First-principles data

crystal, symmetry, case, experiment, theory, remark, result
NiAs-type chromium antimonide, -, at 5 gigapascals, -, LDA, -, net spin moment 1.1 Bohr magnetons per atom
tetragonal Ga3P2Sb, "I-4m2, #119", -, -, PET-OMat-S (machine-learned potential), -, V/N 24 A^3/atom
orthorhombic V2NaO5, "Cmcm, #63", -, -, PBEsol, -, highest spin moment of any atom 0.537 Bohr magnetons
orthorhombic Mg3SeTe2, "Imm2, #44", -, -, PBEsol, -, lowest optical-branch frequency at the BZ center (negative for an imaginary mode) 48.59 cm⁻¹
rhombohedral ZnCdNI, "R3m, #160", -, -, PBE, -, formation enthalpy 0.2 eV/atom
trigonal Zn3S2Se, "P3m1, #156", -, -, B3LYP, -, computed smallest direct gap 2.705 eV
cubic LAO, -, "biaxially strained by +4.5% in the (111) plane, cell otherwise fixed", "unstrained LaAlO3 (R-3c): band gap = 5.6 eV (single crystal, optical measurement)", PBE, -, computed energy gap 3.2 eV
rhombohedral Co2Fe15Gd2, "R-3m, #166", -, -, PBE+U, -, V/N 14 A^3/atom
trigonal Sn2Si4C5Ge, "P3m1, #156", (0001) plane strained biaxially by +3%, -, PBE, -, unit-cell edge length a 3.482 Å; lattice parameter c 16.84 Å; density 4.532 g/cm³; average distance from each atom to its closest neighbor 2.000 Å; minimum first-shell coordination distance d_min of Si 1.893 Å; distance from Si to its farthest first-shell neighbor 2.091 Å
TiSiO4, Cmmm, at 5 GPa, -, GW (G0W0@PBE), -, computed energy gap 2.9 eV
cubic AgPtW6, "Pm-3, #200", -, -, EAM (force field), -, lowest optical-branch frequency at the BZ center (negative for an imaginary mode) 105.3 cm⁻¹
tetragonal hafnium titanate (HfTiO4), "I-4m2, #119", (001) plane strained biaxially by -1.2%, -, PET-MAD-S 1.6 (machine-learned potential), -, V/N 13 A^3/atom
Zr2CN, R-3m, +0.75% biaxial strain in the (0001) plane, -, PBE+SOC, -, D(E) averaged from about 0.2 eV below to about 0.2 eV above EF 0.249 states/eV per atom; mean Fermi speed 8.036 10⁵ m/s
monoclinic Sn4Ag3Au2Cu3, "P2/m, #10", -, -, r2SCAN+rVV10, doubtful: it includes the strain energy of another functional's geometry, formation enthalpy 0.1 eV/atom
Hg2Zn5S6Te, R3m, -, -, LDA, -, B0 73 GPa
Cs2TaNbO6, Pmm2, -1.2% biaxial strain in the (001) plane, -, HSE06@PBE, -, computed energy gap 3.9 eV
monoclinic SiGe3O8, "C2, #5", -, -, PBE, -, V/N 15 A^3/atom
tetragonal Cd4Ag5Mg, "P4/mmm, #123", (110) plane strained biaxially by -3%, -, PBE, -, computed energy gap 0.0 eV
rhombohedral Ge3Si3N8, "R3, #146", -, -, AM05, -, electron band mass 0.40 m₀
tetragonal Zr2PbCaO6, "P4mm, #99", -, -, SevenNet-0 (machine-learned potential), -, lowest optical-branch frequency at the BZ center (negative for an imaginary mode) -46.09 cm⁻¹
molybdenum diselenide (MoSe2), -, "ultrathin sheet, under an in-plane biaxial strain of +2.25%", -, r2SCAN, -, hole effective mass mh* harmonically averaged over directions 2.226 m₀; strain energy per atom 13.54 meV atom⁻¹; mean in-plane 2D stress (positive = tensile) 3.012 N/m
trigonal HfSi3C4, "P3m1, #156", at 5 gigapascals, -, GFN1-xTB (tight binding), -, V/N 12 A^3/atom
orthorhombic SnGeO4, "Cmmm, #65", +1.5% strain applied along the [100] axis, -, PBEsol, -, lowest optical-branch frequency at the BZ center (negative for an imaginary mode) 123.5 cm⁻¹
hexagonal W2Se3Te, "P-6m2, #187", "P3m1 site ordering, fraction of unlike pairs = 15%", -, PBE+D3(BJ), -, electron band mass 0.42 m₀